We ran r2SCAN+D4 on In5P2As3 in #119 and found that its volume is 27.1 Å³ per atom.

When Ba2V2O7 in #12 is calculated with vdW-DF2, the volume is 19.5 Å³ per atom.

When CsSrH2F in #123 (at 1 GPa) is calculated with r2SCAN, the volume is 21.6 Å³ per atom.

We ran SCAN on YScSn in #129 and found that its volume is 26.1 Å³ per atom.

When KTlO2 in R-3m is calculated with optB88-vdW, the volume is 16.3 Å³ per atom.

When InSeH in #1 is calculated with rVV10, the volume is 25.0 Å³ per atom.

We ran r2SCAN on In5GaP4Bi2 in P3m1 and found that its volume is 28.6 Å³ per atom.

We ran HSE06 on Hf2WAu in #123 and found that its volume is 19.0 Å³ per atom.

We ran TM on Ag2Cu in #139 and found that its volume is 15.0 Å³ per atom.

We ran PBEsol on CsRbK2MgAs2 in #160 and found that its volume is 41.5 Å³ per atom.

Experimentally, CdTe (F-43m) has a volume of 34.01 Å³/atom (diffraction). When zinc-blende CdTe is calculated with PET-OMAD-S (machine-learned potential), the volume is 34.3 Å³ per atom.

When Nb5In in #189 is calculated with r2SCAN, the volume is 18.8 Å³ per atom.

We ran LDA on WRu3 in #123 and found that its volume is 13.8 Å³ per atom.

We ran PET-MAD-S 1.6 (machine-learned potential) on RbHS in #11 (-1.5% biaxial strain in the (010) plane) and found that its volume is 25.7 Å³ per atom.

When Al2WMo in #225 is calculated with PBEsol, the volume is 14.9 Å³ per atom.

When K2GaScO4 in P2/m is calculated with r2SCAN, the volume is 12.9 Å³ per atom.

We ran PET-OMat-S (machine-learned potential) on Pd2CuAl3 in P-3m1 and found that its volume is 14.1 Å³ per atom.

We ran AFQMC on zinc-blende SiGe in F-43m and found that its volume is 21.1 Å³ per atom.

We ran MACE-MPA-0 (machine-learned potential) on CdHgSeTe in Pm (-1.6% uniaxial strain along [001]) and found that its volume is 33.5 Å³ per atom.

We ran r2SCAN on AgZn2GaTe4 in #121 and found that its volume is 29.6 Å³ per atom.

We ran HSE06 on Ti6Al2N in #225 and found that its volume is 14.9 Å³ per atom.

Experimentally, unstrained WC (P-6m2) has a volume of 10.38 Å³/atom (diffraction). We ran optPBE-vdW on alpha-WC (+0.8% uniaxial strain along [0001]) and found that its volume is 10.7 Å³ per atom.

We ran PBEsol on TlLiZn3O4 in #8 and found that its volume is 12.3 Å³ per atom.

We ran rVV10 on ZrHf2SSe5 in P3m1 and found that its volume is 25.4 Å³ per atom.

Experimentally, InSb (F-43m) has a volume of 34.12 Å³/atom (diffraction). When zinc-blende InSb in #216 is calculated with SCAN, the volume is 34.7 Å³ per atom.

We ran r2SCAN on Ca2Ni3Au in #166 and found that its volume is 16.5 Å³ per atom.

Experiment gives CoAsS (Pca21) a volume of 14.51 Å³/atom (diffraction). When CoAsS in #31 is calculated with TM, the volume is 14.4 Å³ per atom.

We ran LDA on AlIn3P3Sb in #6 (-1.2% uniaxial strain along [100]) and found that its volume is 25.4 Å³ per atom.

When HfPtAu2 in #123 is calculated with PBEsol, the volume is 17.3 Å³ per atom.

When CsK2Br3 in #164 is calculated with rev-vdW-DF2, the volume is 39.7 Å³ per atom.

We ran WC on BaCa2Pb3S6 in #12 and found that its volume is 26.1 Å³ per atom.

We ran LDA on In3GaTe2Se2 in #8 and found that its volume is 30.5 Å³ per atom.